Simulation summary

Within HSE, B2 CoFe ((110) in-plane biaxial strain of -2.4%) is found to have a V/N of 11.4 Å3/atom. Measurements on unstrained CoFe (Pm-3m) find a volume of 11.66 Å³/atom (diffraction).